crystal, symmetry, system, theory, formation enthalpy [eV atom⁻¹], experiment
Ru2B3, P63/mmc, -, DFT-r2SCAN, -0.4, -
clinopyroxene NaTiSi2O6, -, -, DFT-PBE, -2.7, -
HfZn, Pm-3m, -, DFT-r2SCAN, -0.2, -
CrTi2O6, P42/mnm, -, DFT-PBE, -2.6, -
CaNi4Si2, I4/mcm, -, DFT-r2SCAN, -0.5, -
ordered Na0.875Li0.125, Pm-3, -, DFT-r2SCAN, 0.0, -
NiMn5Ga2O12, P-1, -, DFT-r2SCAN, -1.8, -
HfRu5B, P2/m, no spin, DFT-r2SCAN, -0.3, -
NaTi2Cl6, P-31m, -, rev-vdW-DF2, -1.8, -
L10 VPt, -, -, DFT-PBE, -0.6, -
CuAuIn2Se4, P-42m, -, r2SCAN+rVV10, -0.5, -
TiNiB2, Pnma, -, DFT-PBE, -0.7, -
MnF3, Pm-3m, -, DFT-r2SCAN, -2.8, MnF3 (C2/c): formation enthalpy -261 kcal/mol (298.15 K)
PbSn2S2I2, C2/m, -, HSEsol, -0.5, -
ScMgPt, Fddd, -, DFT-PBE, -0.8, -
Ba3Ga2Al2O9, C2, -, DFT-r2SCAN, -2.8, -
NaAlSn2, C2221, -, DFT-PBE, -0.1, -
Cs2BaBr4, I-42d, -, r2SCAN+rVV10, -2.2, -
Cs3SbS2F4, P1, -, DFT-r2SCAN, -2.1, -
FeNiAl2, Pmmm, -, DFT-r2SCAN, -0.4, "AlFe0.5Ni0.5 (alloy, Pm-3m): formation enthalpy -89 kJ/mol (high-temperature direct synthesis calorimetry)"
Ti3Pt3CuSb2, P3m1, -, DFT-r2SCAN, -0.7, -
LaBeBO4, P63, -, DFT-r2SCAN, -3.2, -
MoTe2, P31m, -, r2SCAN+rVV10, -0.2, "MoTe2 (P21/m): formation enthalpy -84 kJ/mol, or -0.2902 eV/atom (powder, 298.15 K, quoted from O'Hare and Hope)"
KSrRu2O6, I4/mmm, -, DFT-r2SCAN, -1.7, -
Tl2CdSiSe4, I-42m, -, r2SCAN+rVV10, -0.6, -
Ca2CrO4, Pnma, -, r2SCAN+U, -2.9, -
AgRhSe2, P-3m1, -, r2SCAN+rVV10, -0.3, -
KLiNi2O4, Cmcm, -, r2SCAN+U, -1.3, -
Mg4Ir4GaP, C2, -, DFT-r2SCAN, -0.6, -
Lu4Nb2O11, P2, -, DFT-PBE, -3.1, -
CoScS, Pnma, -, DFT-r2SCAN, -1.0, -
NpIr2Si2, I4/mmm, -, DFT-r2SCAN, -0.8, -